- Mg5Zn3SSe7 [R3m]: vdW-DF-cx formation energy -1.06 eV per atom
- Rb6BiAs [P4/mmm]: HSE06+D3(BJ) calculated band gap 0.50 eV
- ZrO2 [P42/nmc], at 2 GPa: PBE volume 11.4 Å³ per atom; vs observed: ZrO2 (P42/nmc) at ambient pressure: volume = 11.16 Å³/atom (diffraction)
- InAlO3 [R-3c]: r2SCAN calculated smallest direct gap 2.577 eV
- TiSiS4 [P-4m2]: GW (G0W0 from PBE) calculated smallest direct gap 2.601 eV
- TaMoN2 [P-3m1]: PBEsol volume 10.2 Å³ per atom
- AgAlSSe [R3m], +1.5% isotropic strain within the (0001) plane: PBE energy relative to the unstrained cell 2.850 meV/atom, mean in-plane stress, positive in tension 1.324 GPa
- CrNiSe2 [P-3m1], +0.8% uniaxial strain along [1-100]: r2SCAN density of states within about 0.2 eV of the Fermi level 0.299 states/eV per atom, spin polarisation near the Fermi level 97.65 %, largest spin moment on one atom 3.006 μB
- 1T-SnSe2 [P-3m1]: GW (G0W0 from PBE) calculated band gap 0.85 eV; vs observed: band gap = 1.0 eV (CdI2 type (C6), indirect)
- ZrNbN2 [P-6m2], [11-20] axis strained uniaxially by +2.4%: PBE lattice constant c 5.550 Å, density 7.651 g/cm³, mean distance to the nearest neighbour 2.225 Å, shortest distance from Zr to its first shell of neighbours 2.283 Å, longest distance from Zr to its first shell of neighbours 2.307 Å, mean transverse strain -0.546 %
- RbAlO2 [Fd-3m]: HSE06@PBE calculated smallest direct gap 5.061 eV
- Hf2Zr2Si3Ge [Pm]: SevenNet-l3i5 (machine-learned potential) formation energy -0.84 eV per atom
- W3Pt2Si4 [C2/m]: r2SCAN density 13.47 g/cm³, mean distance to the nearest neighbour 2.585 Å, lattice constant a 12.66 Å, lattice constant b 4.585 Å, lattice constant c 4.557 Å, β of the conventional cell 100.9 °
- CdCoTe2 [Cm], cell parameters taken from CdMnTe2: PBEsol magnetic moment 0.00 μB per atom
- In2Ga3AlSb6 [P3m1], +1% isotropic strain within the (0001) plane: r2SCAN lattice constant a 4.471 Å, lattice constant c 21.85 Å, density 5.253 g/cm³, mean distance to the nearest neighbour 2.701 Å, shortest distance from Al to its first shell of neighbours 2.677 Å, longest distance from Al to its first shell of neighbours 2.716 Å
- Ga2AlAsSb2 [P3m1]: SevenNet-l3i5 (machine-learned potential) elastic constant C44 18.79 GPa, Poisson's ratio (Hill average) 0.295, Vickers hardness (empirical estimate) 3.032 GPa, longitudinal speed of sound in a polycrystal 3.783 km/s, transverse speed of sound in a polycrystal 2.041 km/s, elastic Debye temperature 223.8 K
- Zr3TaAl2C2 [P3m1]: PBE density of states within about 0.2 eV of the Fermi level 0.363 states/eV per atom
- Li2WO4 [Fd-3m], +2.4% isotropic strain within the (001) plane: PBEsol static dielectric constant 12.3; vs observed: unstrained Li2WO4 (R-3): static permittivity = 5.5 (polycrystal, microwave measurement at 15.7 GHz)
- InAuSb2 [P3m1]: rVV10 volume 33.3 Å³ per atom
- PbGe2Se3 [P-3m1]: PBE shear modulus (Hill average) 37.15 GPa, Young's modulus (Hill average) 90.45 GPa, elastic constant C11 98.91 GPa, elastic constant C12 21.98 GPa, elastic constant C13 37.20 GPa, elastic constant C33 89.84 GPa
- Ag2BeSiO4 [Pc]: MACE-MPA-0 (machine-learned potential) formation energy -1.87 eV per atom
- WGeTi [C2/m]: MACE-MPA-0 (machine-learned potential) (remark: doubtful; without LO-TO splitting) highest zone-center phonon 250 cm⁻¹
- Rh3Ge2Se2 [R-3m]: SevenNet-l3i5 (machine-learned potential) volume 17.0 Å³ per atom
- ZnNiTe2 [P-3m1]: SevenNet-0 (machine-learned potential) volume 20.8 Å³ per atom